First-principles data

Compound  Space group  System  Theory  Remark  Result  expt.
ordered Hf0.6Zr0.2Ti0.2N  R3m, #160  neutral nitrogen-site vacancy (site 2 of 5), calculated in a cell of 40 atoms  OFR2  -  DOS near EF (about ±0.4 eV) 0.347 states/eV per atom  -
delafossite AgInO2  -  -  HSE06  -  lattice parameter a 3.296 Å; lattice constant c 18.89 Å; mass per unit volume 7.141 g cm⁻³; mean nearest-neighbour distance 2.107 Å; mean Ag–neighbor distance (2 nearest neighbors) 2.083 Å  a = 3.277, c = 18.878 Å (diffraction)
LaZn2GeC  Cmcm, #63  -  PET-OMAD-S (machine-learned potential)  -  elastic-constant Debye temperature TD 307.9 K  -
ZnAs2 (001)  P2_1/c, #14  7.8 Å slab  r2SCAN  -  electron affinity (EA) 3.82 eV  -
FeB-type ZrSi (110)  -  6.6 Å slab  r2SCAN  -  mean nearest-neighbour distance 2.550 Å; film thickness (nucleus to nucleus) 6.393 Å; shortest interatomic contact 2.364 Å  -
ordered Ta0.75Nb1.25N3  Pm, #6  -  r2SCAN  doubtful: the cells may differ in a second way, such as a distortion that only some of them made, so their differences needn't come from the stated change  DOS near EF (about ±0.4 eV) 0.217 states/eV per atom; mixing energy relative to Ta2N3 and Nb2N3 in the Pnma structure -7.492 meV per atom  -
GaS  R-3m, #166  substitutional boron impurity at the sulfur site, 1 out of 14  HSE06+D3(BJ)  -  theoretical largest energy gap near the Fermi level 1.674 eV; theoretical HOMO-LUMO energy gap ΔEHL 0.000 eV  GaS (3-layer polytype, R-3m): band gap 2.55 eV (film, room-temperature photoluminescence)
CaZnAl  -  (100) slab, with a thickness of about 9 Å, orientation given in the ordered crystal's own axes  BEEF-vdW  -  DOS near EF (about ±0.2 eV) 0.642 states/eV per atom  -
half-Heusler HfPtPb  -  -  PET-MAD-S 1.6 (machine-learned potential)  -  modulus of rigidity (Hill average) 43.74 GPa; VRH Young's modulus 117.8 GPa; stiffness matrix element C11 177.1 GPa; stiffness matrix element C12 102.9 GPa; stiffness matrix element C44 48.83 GPa; Poisson's ratio from the Hill-averaged bulk and shear moduli 0.346  -
ZrTaC  C2/m  (110) surface, 12.1 Å film  r²SCAN+SOC  -  E_surf 2.86 J/m²  -
Rb2MnF5  P4/mmm  -  PBEsol+DMFT  not the ground state  theoretical VBM–CBM gap 2.46 eV  -
MgNiP  P63/mmc  -  HSE06  -  DOS near EF (about ±0.4 eV) 0.410 states/eV per atom  -
LaCoGe2Si  Fmm2, #42  -  PBEsol  -  elastic-constant Debye temperature TD 395.4 K  -
Mn3Ga (10-10)  P6_3/mmc, #194  13.2 Å slab  PBEsol  not the ground state; doubtful: the cells may be in different spin or electronic states, so their differences needn't come from the stated change  total magnetic moment per atom 0.28 μ_B/atom  -
MnSnSb2O8  Cmmm  -  r2SCAN  not the ground state  DOS near EF (about ±0.4 eV) 0.155 states/eV per atom; spin polarization near EF 89.32 %; maximum spin magnetic moment on a single atom 4.236 μ_B  -
NbMnFeAl (110)  F-43m, #216  8.3 Å slab  LDA  -  DOS near EF (about ±0.2 eV) 0.932 states/eV per atom; spin polarization near EF -28.66 %; maximum spin magnetic moment on a single atom 2.318 μ_B  -
Sc3Fe2Cu  P4/mmm, #123  -  r2SCAN  -  average volume per atom 15.7 Å3/atom  -
Pt3Cu2Al10  I4/mmm, #139  neutral aluminum-site vacancy (next to 4 Cu), relative to the pure elements, supercell of 30 atoms  SevenNet-0 (machine-learned potential)  -  E_form 1.61 eV  -
Y6MnAs2  P31m, #157  substitutional phosphorus impurity at the arsenic site, 1 out of 6  PBEsol+DMFT  -  largest persistent d-electron local moment in the paramagnet 0.880 μ_B; maximum instantaneous local moment of a d shell 2.360 μ_B  -
LaCu2GaSn  P4/nmm, #129  -  r2SCAN  doubtful  DOS near EF (about ±0.2 eV) 0.425 states/eV per atom  -
PtNiCu2Al6  Cm, #8  -  r2SCAN  -  shortest interatomic contact 2.408 Å  -
Ag3Sn4  C2/m  -  PBEsol  -  DOS near EF (about ±0.2 eV) 0.368 states/eV per atom; modulus of rigidity (Hill average) 18.57 GPa; VRH Young's modulus 51.31 GPa; Poisson's ratio from the Hill-averaged bulk and shear moduli 0.382; longitudinal sound velocity vl (polycrystalline) 3.410 km s⁻¹; aggregate shear-wave velocity VS 1.493 km s⁻¹  -
cubic perovskite BaMoO3  -  -  PBEsol  -  theoretical VBM–CBM gap 0.00 eV  -
Cd2Hg2ZnSe5  I-4m2  -  HSE06  -  average volume per atom 27.9 Å3/atom  -
ordered Mg0.5Zn0.5Ga2Se3Te  C2, #5  -  HSE06  -  electron effective mass 0.18 m₀  -
Ti2FeIr2PdAl2  P-4m2, #115  substitutional ruthenium impurity at the iridium site (8-fold site), 1 out of 8  PBEsol  -  substitutional energy 0.32 eV  -
LiVF4 (010)  Cmmm, #65  10.0 Å slab  PBEsol  -  vacuum work function 5.14 eV  -
rutile VO2  P42/mnm  -  PBEsol  -  average volume per atom 9.6 Å3/atom  volume 9.77 Å³/atom (diffraction)
SrCa2Zn3  P4/mmm, #123  -  r²SCAN+rVV10  -  heat of formation -0.19 eV per atom  -
Ti3MoC4 (100)  I4/mmm, #139  8.6 Å slab  PBEsol  -  vacuum work function 4.10 eV  -
NbMoSn4  I4/mcm, #140  substitutional lead impurity at the tin site, 1 out of 16  optB88-vdW  -  DOS near EF (about ±0.4 eV) 0.612 states/eV per atom  -
MnC2N2S2  P-1, #2  neutral nitrogen-on-carbon antisite, calculated in a cell of 28 atoms  PBEsol+DMFT  -  largest persistent d-electron local moment in the paramagnet 4.768 μ_B; maximum instantaneous local moment of a d shell 4.793 μ_B  -